When TiSnO3 [Amm2, orthorhombic] is calculated with DFT-r2SCAN, the volume is 12.7 Å³/atom. When MgZn3Cl8 [Immm] is calculated with DFT (LDA), the theoretical smallest direct gap is 2.696 eV. When ordered W0.25Mo0.75Te2 [Imm2, orthorhombic] (-1.5% biaxial strain in the (010) plane) is calculated with rev-vdW-DF2, the volume is 24.8 Å³/atom. When AlTaF5 [Immm, orthorhombic] (+1.5% biaxial strain in the (001) plane) is calculated with PBE+D3(BJ), the lattice constant a is 3.441 Å, the lattice constant b is 7.250 Å, the lattice constant c is 7.790 Å, the density is 5.177 g/cm³, the mean distance to the nearest neighbour is 1.841 Å and the shortest distance from Al to its first shell of neighbours is 1.720 Å. When SnTiBa2O6 [P4mm, tetragonal] (+3% uniaxial strain along [110]) is calculated with DFT-PBEsol, the lattice constant a is 5.783 Å, the lattice constant c is 4.099 Å, the density is 6.512 g/cm³, the mean distance to the nearest neighbour is 2.138 Å, the shortest distance from O to its first shell of neighbours is 1.818 Å and the longest distance from O to its first shell of neighbours is 2.136 Å. When tetragonal SnSrO3 [I4/mcm, tetragonal] is calculated with AM05, the theoretical band gap is 1.54 eV. Experiment gives SnSrO3 (Pnma) a band gap of 3.93 eV. When B2 RuHf is calculated with DFT-PBE, the density is 13.63 g/cm³, the mean distance to the nearest neighbour is 2.807 Å, the lattice constant a is 3.241 Å and the mean distance from the Hf site to its 8 nearest neighbours is 2.807 Å. As measured, it has a = 3.225 Å (diffraction). We ran DFT-PBEsol on corundum-type In2O3 [R-3c, rhombohedral] (-2.4% biaxial strain in the (0001) plane) and found that its volume is 12.5 Å³/atom. Experiment gives unstrained In2O3 (R-3c) a volume of 12.61 Å³/atom (diffraction). We ran SCAN on Pb2AlGaMn2 [P4mm, tetragonal] (on the lattice of Mn2GaAlSn2) and found that its density of states within about 0.2 eV of the Fermi level is 0.516 states/eV per atom, its spin polarisation near the Fermi level is -34.89 % and its largest spin moment on one atom is 3.487 μB. When Fe2Ba3O5F2 [I4/mmm, tetragonal] is calculated with DFT-r2SCAN, the magnetic moment is 0.00 μB/atom. When ordered Mg0.25Zn0.75O [Amm2, orthorhombic] is calculated with DFT-PBEsol, the lowest optical phonon at the zone centre (negative if imaginary) is 51.40 cm⁻¹. When W3MoS8 [Imm2] (-1% uniaxial strain along [100]) is calculated with optB88-vdW, the volume is 18.2 Å³/atom. When Zn4Hg4S7Se [P3m1, trigonal] (-4.5% uniaxial strain along [0001]) is calculated with PW91, the theoretical smallest direct gap is 0.253 eV. When AlFeBi2O6 [C2/m, monoclinic] is calculated with LDA+U (remark: doubtful), the largest spin moment on one atom is 4.153 μB. We ran DFT-r2SCAN on ordered Mg0.5Hg0.5Te [R3m, rhombohedral] (remark: without LO-TO splitting) and found that its highest zone-center phonon is 243 cm-1. We ran DFT-r2SCAN on HgCd5S5Se [P31m, trigonal] and found that its formation energy is -0.72 eV/atom. When an ultrathin sheet of HfSiTe (+0.5% biaxial strain in its plane) is calculated with DFT-r2SCAN, the work function is 4.76 eV. We ran DFT-PBEsol on CuMgCaS3 [P-62m, hexagonal] and found that its shear modulus (Hill average) is 13.85 GPa, its Young's modulus (Hill average) is 38.71 GPa and its highest zone-centre vibration of the computed cell is 331.3 cm⁻¹. When ordered FeAs0.5Sb0.5 [Amm2, orthorhombic] (+2% biaxial strain in the (001) plane) is calculated with DFT-PBEsol, the theoretical band gap is 0.00 eV. We ran DFT-PBEsol on an ultrathin sheet of Hf4N4Cl3Br and found that its mean distance to the nearest neighbour is 2.281 Å, its height between the outermost atoms is 5.713 Å, its lattice constant a is 6.961 Å, its lattice constant b is 8.228 Å and its mean distance from the Hf site to its 4 nearest neighbours is 2.120 Å. We ran PET-OMAD-S (machine-learned potential) on SbBPAs [R3m] and found that its formation energy is 0.24 eV/atom. When ordered Si0.5Ge0.5 [P63/mmc, hexagonal] is calculated with SevenNet-l3i5 (machine-learned potential), the bulk modulus is 88 GPa. When Sr3HfTi2O9 [P4/mmm] (+2% biaxial strain in the (001) plane) is calculated with HSEsol, the theoretical smallest direct gap is 3.455 eV. We ran rigid-ion Morse (force field) on orthorhombic TiBaO3 (+3.6% biaxial strain in the (001) plane) (remark: doubtful) and found that its energy relative to the unstrained cell is 33.18 meV/atom and its mean in-plane stress, positive in tension is 10.89 GPa. We ran WC on Bi3Zr5Sb [P63/mcm, hexagonal] and found that its density of states within about 0.4 eV of the Fermi level is 0.654 states/eV per atom. When PbAu4SiP2As2 [Amm2, orthorhombic] is calculated with DFT (LDA), the theoretical band gap is 0.00 eV. When C3Hf3N8 [Imm2, orthorhombic] is calculated with PET-OMAD-S (machine-learned potential), the volume is 10.1 Å³/atom. When MnRuAs [P-62m] (-1% biaxial strain in the (0001) plane) is calculated with MACE-MPA-0 (machine-learned potential), the volume is 14.8 Å³/atom. As measured, unstrained MnRuAs (P-62m) has a volume of 14.76 Å³/atom (diffraction). We ran SevenNet-l3i5 (machine-learned potential) on ordered PtGe0.5Si0.5 [P4/mmm, tetragonal] (on the lattice of Ru2GeSi) and found that its lowest optical phonon at the zone centre (negative if imaginary) is -77.81 cm⁻¹. When TiZr2Hf2N5 [I4mm, tetragonal] (+1.2% shear strain between [001] and [110]) is calculated with DFT (LDA), the density of states within about 0.2 eV of the Fermi level is 0.355 states/eV per atom, the energy relative to the unstrained cell is 0.614 meV/atom and the shear stress is 1.517 GPa. When NiPt3Hf4Ge4 [R3m, rhombohedral] is calculated with MACE-MPA-0 (machine-learned potential), the formation energy is -0.90 eV/atom. When WHfO4 [P4/mmm, tetragonal] is calculated with PET-MAD-S 1.6 (machine-learned potential), the lowest optical phonon at the zone centre (negative if imaginary) is -89.94 cm⁻¹.